Computed values

K2TiMoO6 [Amm2]
functional: DFT-PBEsol
formation energy per atom: -2.4 eV atom⁻¹

AgAuTe [Fddd]
functional: PBE+D3(BJ)
formation energy per atom: 0.1 eV atom⁻¹

orthorhombic SnSi₂Ge₃ [Imm2]
functional: DFT (LDA)
remark: doubtful: it includes the strain energy of another functional's geometry
formation energy per atom: 0.0 eV atom⁻¹

orthorhombic InGaAl₂N₄ [Pmm2]
functional: DFT (LDA)
remark: doubtful: it includes the strain energy of another functional's geometry
formation energy per atom: -0.8 eV atom⁻¹

monoclinic Sc₃In₂GaN₆ [C2/m]
functional: DFT-PBE
remark: doubtful: it includes the strain energy of another functional's geometry
formation energy per atom: -0.8 eV atom⁻¹

orthorhombic SnSiO₄ [Ima2]
functional: revTPSS
remark: doubtful: it includes the strain energy of another functional's geometry
formation energy per atom: -2.0 eV atom⁻¹

rhombohedral Pb₂SnZn₂S₅ [R3m]
functional: DFT-PBEsol
formation energy per atom: -0.5 eV atom⁻¹

orthorhombic KScSn₂O₆ [Amm2]
functional: PW91
remark: doubtful: it includes the strain energy of another functional's geometry
formation energy per atom: -1.9 eV atom⁻¹

tetragonal ScLuAl₂O₆ [I4̄2m]
functional: DFT-r2SCAN
remark: doubtful: it includes the strain energy of another functional's geometry
formation energy per atom: -3.5 eV atom⁻¹

tetragonal Zn₂SSe [P4̄m2]
functional: DFT-PBE
formation energy per atom: -0.7 eV atom⁻¹

trigonal SnMo₂ReS₈ [P3m1]
functional: DFT (LDA)
remark: doubtful: it includes the strain energy of another functional's geometry
formation energy per atom: -0.8 eV atom⁻¹

hexagonal TaNbN₂ [P6̄]
functional: PET-OMat-S (machine-learned potential)
formation energy per atom: -1.1 eV atom⁻¹

cubic TiSiO₄ [F4̄3m]
functional: BLYP
formation energy per atom: -3.0 eV atom⁻¹

tetragonal K₂Ca₂AsP [P4mm]
functional: DFT (LDA)
formation energy per atom: -0.9 eV atom⁻¹

trigonal SnPtS₂Se₂ [P3m1]
functional: PBE+D3(BJ)
formation energy per atom: -0.4 eV atom⁻¹

Y2ScGaN4 [R3m]
functional: PET-OMat-S+D3(BJ) (machine-learned potential)
formation energy per atom: -1.5 eV atom⁻¹

Ba2ScTaO6 [P4/mmm]
functional: MS2
remark: doubtful: it includes the strain energy of another functional's geometry
formation energy per atom: -3.3 eV atom⁻¹

cubic ZrAl₂ [Fd3̄m]
functional: PET-OMat-S (machine-learned potential)
formation energy per atom: -0.5 eV atom⁻¹
experimental value: ZrAl2 (C14 Laves, MgZn2 type (hP12), P63/mmc): formation enthalpy = -168.9 kJ/mol (298 K, solution calorimetry in liquid Al)

monoclinic Ag₂P₂S₃Te₃ [Cm]
functional: DFT-PBEsol
formation energy per atom: 0.0 eV atom⁻¹

monoclinic Zn₃As₂O₈ [C2/c]
functional: vdW-DF2
remark: doubtful: it includes the strain energy of another functional's geometry
formation energy per atom: -1.3 eV atom⁻¹

trigonal HfZrCN [P3m1]
functional: PW91
formation energy per atom: -1.4 eV atom⁻¹

monoclinic SnGe₅N₈ [Pm]
functional: PET-MAD-S 1.6 (machine-learned potential)
formation energy per atom: -0.1 eV atom⁻¹

tetragonal Cd₂AsH [P4/mmm]
functional: PW91
formation energy per atom: 0.2 eV atom⁻¹

orthorhombic Zr₂NbCN₂ [Immm]
functional: WC
remark: doubtful: it includes the strain energy of another functional's geometry
formation energy per atom: -1.6 eV atom⁻¹